Simulation summary

Q: What does SevenNet-l3i5 (machine-learned potential) give for TiSiC2 in P3m1 (remark: without LO-TO splitting)?
A: The highest Γ-point phonon frequency is 766 cm-1.

Task: estimate the CHGNet 0.3.0 (machine-learned potential) result for Na2Ni3SbO8 in R-3m (remark: without LO-TO splitting).
Answer: highest Γ-point phonon frequency 584 cm-1

Task: estimate the r2SCAN meta-GGA result for B1 SrTe (-0.8% biaxial strain in the (001) plane) (remark: without LO-TO splitting).
Answer: highest Γ-point phonon frequency 124 cm-1

Task: estimate the PET-MAD-S 1.6 (machine-learned potential) result for InF3 in R-3c (at 10 GPa) (remark: without LO-TO splitting).
Answer: highest Γ-point phonon frequency 613 cm-1

Q: What does PET-OMAD-S (machine-learned potential) give for tetragonal InTe in I4/mcm (-1.5% uniaxial strain along [110]) (remark: without LO-TO splitting)?
A: The highest Γ-point phonon frequency is 182 cm-1.

Q: What does r2SCAN meta-GGA give for CdHgBe2S4 in P3m1 (remark: without LO-TO splitting)?
A: The highest Γ-point phonon frequency is 642 cm-1.

Task: estimate the GGA-PBEsol result for NaAuSe in P4/nmm (remark: without LO-TO splitting).
Answer: highest Γ-point phonon frequency 199 cm-1

Q: What does GGA-PBEsol give for MgSiN2 in P3m1 (remark: without LO-TO splitting)?
A: The highest Γ-point phonon frequency is 1039 cm-1.
As measured, MgSiN2 (wurtzite-derived orthorhombic, Pna21) has a highest zone-centre phonon of 1026 cm⁻¹ (powder, Raman).

Q: What does PET-OMat-S (machine-learned potential) give for MgCd2ZnTe4 in Cm (remark: without LO-TO splitting)?
A: The highest Γ-point phonon frequency is 243 cm-1.

Task: estimate the SevenNet-l3i5 (machine-learned potential) result for GaAlAsSb in R3m (remark: without LO-TO splitting).
Answer: highest Γ-point phonon frequency 293 cm-1

Task: estimate the r2SCAN meta-GGA result for Ge3As4 in I-43d (+1.6% biaxial strain in the (001) plane) (remark: doubtful: differences from other cells or methods may come from unequal k-meshes, smearings or other settings; without LO-TO splitting).
Answer: highest Γ-point phonon frequency 267 cm-1

Task: estimate the GGA-PBEsol result for Sc2GaAlO6 in R3 (remark: without LO-TO splitting).
Answer: highest Γ-point phonon frequency 674 cm-1

Task: estimate the MACE-MPA-0 (machine-learned potential) result for ScAl3O6 in Cm (remark: without LO-TO splitting).
Answer: highest Γ-point phonon frequency 792 cm-1

Task: estimate the GGA-PBEsol result for C in Fd-3m (+3.6% biaxial strain in the (001) plane) (remark: without LO-TO splitting).
Answer: highest Γ-point phonon frequency 1252 cm-1
As measured, unstrained C (diamond, Fd-3m) has a highest zone-centre phonon of 1332 cm⁻¹ (single crystal, Raman).

Q: What does PET-OMat-S (machine-learned potential) give for InBSb2 in R3m (remark: without LO-TO splitting)?
A: The highest Γ-point phonon frequency is 491 cm-1.

Task: estimate the GGA-PBEsol result for Cd2AsBr in P3m1 (remark: without LO-TO splitting).
Answer: highest Γ-point phonon frequency 209 cm-1

Q: What does PET-MAD-S 1.6 (machine-learned potential) give for ZrPdSi2 in Pmc21 (remark: without LO-TO splitting)?
A: The highest Γ-point phonon frequency is 344 cm-1.

Task: estimate the MACE-MPA-0 (machine-learned potential) result for La2FeAlO6 in Fm-3m (remark: without LO-TO splitting).
Answer: highest Γ-point phonon frequency 541 cm-1

Task: estimate the GGA-PBE result for S in P3121 (remark: without LO-TO splitting).
Answer: highest Γ-point phonon frequency 487 cm-1
Experiment gives S (orthorhombic (rhombic), Fddd) a highest zone-centre phonon of 477 cm⁻¹ (100 K, Raman-active Ag internal mode, Raman scattering).

Q: What does GFN1-xTB (tight binding) give for InBAl2P4 in Pm (remark: without LO-TO splitting)?
A: The highest Γ-point phonon frequency is 566 cm-1.

Task: estimate the GFN1-xTB (tight binding) result for 2H-WSe2 in P63/mmc (+2.4% biaxial strain in the (0001) plane) (remark: without LO-TO splitting).
Answer: highest Γ-point phonon frequency 301 cm-1
In experiments on unstrained WSe2 (P63/mmc), the highest zone-centre phonon is 310 cm⁻¹ (resonant Raman scattering).

Task: estimate the GGA-PBEsol result for rutile TeO2 (remark: without LO-TO splitting).
Answer: highest Γ-point phonon frequency 527 cm-1
When TeO2 (alpha-TeO2 tetragonal, P41212) is measured, the highest zone-centre phonon is 784 cm⁻¹ (single crystal, polarized Raman).

Q: What does PET-OMAD-S (machine-learned potential) give for Na4Au2CSe in Amm2 (remark: without LO-TO splitting)?
A: The highest Γ-point phonon frequency is 573 cm-1.

Task: estimate the PET-OMat-S (machine-learned potential) result for LiInV2O6 in P4/mmm (remark: without LO-TO splitting).
Answer: highest Γ-point phonon frequency 826 cm-1

Task: estimate the PET-OMAD-S (machine-learned potential) result for In3Al3N4Sb2 in P3m1 (remark: without LO-TO splitting).
Answer: highest Γ-point phonon frequency 749 cm-1

Task: estimate the PET-MAD-S 1.6 (machine-learned potential) result for Al3As2Sb in Imm2 (remark: without LO-TO splitting).
Answer: highest Γ-point phonon frequency 349 cm-1

Q: What does optB88-vdW give for 1T-PtSe2 in P-3m1 (-3% uniaxial strain along [1-100], other dimensions held) (remark: doubtful: it relaxed to a cell whose proportions differ from the given one's by over 8%; without LO-TO splitting)?
A: The highest Γ-point phonon frequency is 221 cm-1.

Q: What does PET-OMat-S (machine-learned potential) give for Pt6GeSi2 in P-6 (remark: without LO-TO splitting)?
A: The highest Γ-point phonon frequency is 353 cm-1.

Q: What does GGA-PBEsol give for L12 TaIr3 in Pm-3m (remark: without LO-TO splitting)?
A: The highest Γ-point phonon frequency is 179 cm-1.

Q: What does GGA-PBE give for B1-MoN in Fm-3m (remark: without LO-TO splitting)?
A: The highest Γ-point phonon frequency is 129 cm-1.

Task: estimate the PET-OMat-S (machine-learned potential) result for ordered In0.5Al0.5N in P3m1 (at 4.5 GPa) (remark: without LO-TO splitting).
Answer: highest Γ-point phonon frequency 722 cm-1

Q: What does Stillinger-Weber (force field) give for ordered HgS0.2Te0.8 in R3m (remark: without LO-TO splitting)?
A: The highest Γ-point phonon frequency is 312 cm-1.